Simulation summary

With HSE06@PBE, we obtain for Sr2ZnMoO6 in Fm-3m (-1% isotropic strain within the (110) plane) a calculated band gap of 4.00 eV. When unstrained Sr2ZnMoO6 (I4/m) is measured, the band gap is 2.7 eV (powder, diffuse reflectance).